Computed values

We ran DFT-r2SCAN on LiO6YZr2 (Amm2, orthorhombic) and found that its calculated VBM–CBM gap is 3.99 eV. We ran HSE06@PBE on Sr2AlTaO6 (strontium aluminum tantalate) (P4/mmm, tetragonal) and found that its calculated VBM–CBM gap is 2.96 eV. When ZrWZn6 (P4/mmm) is calculated with DFT (LDA), the calculated VBM–CBM gap is 0.00 eV. When NaCl-type sodium iodide is calculated with GW (G0W0@PBE), the calculated VBM–CBM gap is 5.48 eV. In experiments on NaI (Fm-3m), the band gap is 5.8 eV. We ran DFT-HSE06 on CaO6Pt3 (Cmmm, orthorhombic) and found that its calculated VBM–CBM gap is 1.13 eV. We ran rev-vdW-DF2 on Ge2InSbTe5 (P3m1, trigonal) (uniaxial strain ∥ [1-100]: -3%) and found that its calculated VBM–CBM gap is 0.00 eV. We ran DFT-PBE on Au (gold) (Fm-3m, cubic) (uniaxial strain ∥ [001]: +1.6%) and found that its calculated VBM–CBM gap is 0.00 eV. Measurements on unstrained Au (Fm-3m) find a band gap of 0 eV (a metal, no gap). When an atomically thin sheet of Br5ClGeMg is calculated with DFT-PBEsol, the calculated VBM–CBM gap is 1.74 eV. We ran GW (G0W0@PBE) on β-quartz beryllium difluoride and found that its calculated VBM–CBM gap is 12.62 eV. We ran optB88-vdW on Al2C3Hf5 (R-3m, rhombohedral) and found that its calculated VBM–CBM gap is 0.00 eV. When In5AlP2As4 (Pm) (-2.4% biaxial strain in the (001) plane) is calculated with PBE0, the calculated VBM–CBM gap is 1.56 eV. We ran RPBE+D3 on stannite Cu2HgGeS4 (I-42m) (remark: doubtful: the gap is so narrow that the bands may be crossed or inverted) and found that its calculated VBM–CBM gap is 0.12 eV. When Cu2HgGeS4 (high-temperature orthorhombic, Pmn21) is measured, the band gap is 1.6 eV. When Mg2ZnO3 (P-3m1) (-0.75% biaxial strain in the (0001) plane) is calculated with HSE06@PBE, the calculated VBM–CBM gap is 5.03 eV. When Ta2MoHg (Fm-3m) is calculated with WC, the calculated VBM–CBM gap is 0.00 eV. We ran DFT-r2SCAN on HfZrO4 (hafnium zirconate) (Cmmm, orthorhombic) and found that its calculated VBM–CBM gap is 4.22 eV. When AlGaN2 (P4/mmm, tetragonal) (uniaxial strain ∥ [001]: -1%) is calculated with HSE06@PBE, the calculated VBM–CBM gap is 2.17 eV. We ran HSE06@PBE on P2PbSn (R3m, rhombohedral) and found that its calculated VBM–CBM gap is 0.88 eV. We ran GLLB-SC on Br4Cd3F2 (I4/mmm, tetragonal) (under 4.5 GPa pressure) and found that its calculated VBM–CBM gap is 3.55 eV. We ran AM05 on an atomically thin sheet of Br4LiSb and found that its calculated VBM–CBM gap is 2.03 eV. When S2Se4Sn3 (R3, rhombohedral) is calculated with HSE06@PBE, the calculated VBM–CBM gap is 1.26 eV. We ran vdW-DF-cx on CoCuNiSn (P21/m, monoclinic) (+1.5% [001] uniaxial strain, lateral dimensions fixed) and found that its calculated VBM–CBM gap is 0.00 eV. We ran HSEsol on an atomically thin sheet of PbSe (lead monoselenide) and found that its calculated VBM–CBM gap is 1.76 eV. When PPbSe3 (P21/c, monoclinic) is calculated with revPBE (remark: doubtful: the k-points may have missed a band edge, or a crossing of bands), the calculated VBM–CBM gap is 1.69 eV. In the lab, it shows a band gap of 1.88 eV (monoclinic, indirect). We ran HSE06@PBE on wurtzite AlN (P63mc) (-2.4% uniaxial strain along [11-20], other dimensions held) and found that its calculated VBM–CBM gap is 5.84 eV. As measured, unstrained AlN (wurtzite, P63mc) has a band gap of 6.1 eV (single crystal, 1.7 K, optical reflectance plus estimated exciton binding energy). We ran DFT-PBE on LuNi3Sb3Y2 (P3m1, trigonal) (+2% [11-20] uniaxial strain, lateral dimensions fixed) and found that its calculated VBM–CBM gap is 0.19 eV. We ran DFT-PBE on KO3Pd2 (R-3m, rhombohedral) (under biaxial strain of -1% in the (0001) plane) and found that its calculated VBM–CBM gap is 0.29 eV. We ran PBE+D3(BJ) on Cd3Ga2SnO8 (Cm) (-2% biaxial strain in the (100) plane) and found that its calculated VBM–CBM gap is 0.33 eV. When Na2O (sodium monoxide) (Pnma, orthorhombic) is calculated with DFT (LDA), the calculated VBM–CBM gap is 1.67 eV. We ran DFT-PBEsol on HfN5Ti4 (R-3m, rhombohedral) (under biaxial strain of +2% in the (0001) plane) and found that its calculated VBM–CBM gap is 0.00 eV. We ran HSEsol on HfTiO4 (P21) and found that its calculated VBM–CBM gap is 3.98 eV. Experimentally, HfTiO4 (orthorhombic, Pbcn) has an optical gap of 3.42 eV (film, annealed, indirect allowed transition, XPS Hf:Ti 0.38:0.62, optical absorption). We ran DFT-PBEsol on AlAsGa2P2 (P3m1, trigonal) and found that its calculated VBM–CBM gap is 1.38 eV. When AgLiCuS2 (I-4m2) (at 4 GPa) is calculated with DFT-r2SCAN, the calculated VBM–CBM gap is 0.00 eV.